Calculated properties

Experimentally, MgGeO3 (Pbca) has an optical gap of 5.68 eV (polycrystal, 295 K, diffuse reflectance). We ran G0W0@r²SCAN on CaIrO3-type MgGeO$_{3}$ (atoms: as cut) and found that its theoretical band gap by G0W0 is 5.65 eV.
When BeCdSi$_{2}$P$_{4}$ in #82 is calculated with G0W0@r²SCAN, the theoretical band gap by G0W0 is 2.24 eV.